Calculations on Al5Ir (space group R-3c) (biaxially strained by -1.6% in the (0001) plane) with PBE yield an electronic density of states near the Fermi level (within about 0.4 eV) of 0.382 states/eV per atom.
Calculations on ZnCdSe2 (space group R3m) (biaxially strained by +1% in the (0001) plane) with RPBE yield an atomic volume of 28.2 A^3/atom.
With r2SCAN, we obtain for SnCoCu2Se4 (space group I-42m) (biaxially strained by -1.2% in the (110) plane) a net spin moment of 0.35 Bohr magnetons per atom.
Calculations on Zr2LaKO6 (space group P4/mmm) with PBE yield an atomic volume of 14.4 A^3/atom.
With PBE, we obtain for SnGe2 (space group Pnnm) an atomic volume of 24.3 A^3/atom.
With WC, we obtain for Mo2SbS2 (space group P21/m) (biaxially strained by -1% in the (001) plane) an electronic density of states near the Fermi level (within about 0.2 eV) of 0.326 states/eV per atom.
With PET-OMAD-S (machine-learned potential), we obtain for Nb2BiPS4 (space group P-3m1) an arithmetic mean of the Voigt and Reuss shear moduli of 30.00 GPa, an aggregate Young's modulus Y (VRH) of 80.84 GPa, an elastic stiffness coefficient c11 of 141.3 GPa, an elastic stiffness coefficient c12 of 65.66 GPa, an elastic stiffness coefficient c13 of 37.82 GPa and an elastic stiffness coefficient c33 of 236.7 GPa.
With PBEsol, we obtain for a two-dimensional (2D) nanosheet of MoSe2 (under an in-plane biaxial strain of +2%) an IP of 5.45 eV.
With PBE, we obtain for GeSi3C3Sn (space group Pm) (uniaxially strained by -0.75% along [001]) an atomic volume of 14.3 A^3/atom.
With SCAN, we obtain for Nb (space group Im-3m) an atomic volume of 18.2 A^3/atom. As measured, Nb (Im-3m) has a volume of 18.56 Å³/atom (diffraction).
Calculations on Na2GeO2 (space group P212121) with PBEsol yield a harmonic average of the effective mass of holes over crystal directions of 2.044 m_e, an arithmetic mean of the Voigt and Reuss shear moduli of 27.89 GPa, an aggregate Young's modulus Y (VRH) of 68.19 GPa, a Poisson's ratio νH in the Hill approximation of 0.223 and a speed of sound (longitudinal, polycrystalline) of 4.802 km/s.
With MACE-MPA-0+D3(BJ) (machine-learned potential), we obtain for Hf2SSe3 (space group P3m1) a formation enthalpy of -1.46 eV per atom.
Calculations on Ti2PbCaO6 (space group P4/mmm) with HSE06 yield a calculated minimum direct energy gap of 3.399 eV.
With GFN1-xTB (tight binding), we obtain for GeSiC2 (space group P3m1) (biaxially strained by +1.2% in the (11-20) plane) an E(ε) − E(0) of 4.353 meV per atom and an average in-plane normal stress (+ tensile, − compressive) of 4.833 GPa.
Calculations on NbBiBa2O6 (space group P4/mmm) with PBE yield a formation enthalpy of -2.32 eV per atom.
Calculations on PtNiSi (space group F-43m) with WC yield an electronic density of states near the Fermi level (within about 0.2 eV) of 0.623 states/eV per atom and an average electron speed at the Fermi level of 6.545 10⁵ m/s.
Calculations on ZrTaSnSe6 (space group P3m1) with rev-vdW-DF2 yield an electronic density of states near the Fermi level (within about 0.2 eV) of 0.308 states/eV per atom.
Calculations on ReTiS2Se2 (space group P-6m2) (biaxially strained by -0.75% in the (0001) plane) with PBE+D3(BJ) yield an atomic volume of 18.3 A^3/atom.
Calculations on Ag5LiF6 (space group P-3m1) with LDA yield an electronic density of states near the Fermi level (within about 0.4 eV) of 0.101 states/eV per atom.
With PBEsol, we obtain for Co2FeB (space group Pnma) a net spin moment of 1.11 Bohr magnetons per atom.
Calculations on 2H delafossite AlAgO2 (biaxially strained by +0.5% in the (0001) plane) with PBE+D3(BJ) (remark: doubtful) yield a harmonic average of the effective mass of holes over crystal directions of 2.401 m_e.
With MACE-MPA-0 (machine-learned potential), we obtain for HfMoCN (space group P3m1) a formation enthalpy of -0.58 eV per atom.
Calculations on ZrNbN2 (space group P3m1) with PBEsol yield a calculated band gap Eg of 0.00 eV.
Calculations on Ba2CaWO6 (space group I4/m) with r2SCAN yield an atomic volume of 14.9 A^3/atom. As measured, Ba2CaWO6 (I4/m) has a volume of 14.76 Å³/atom (diffraction).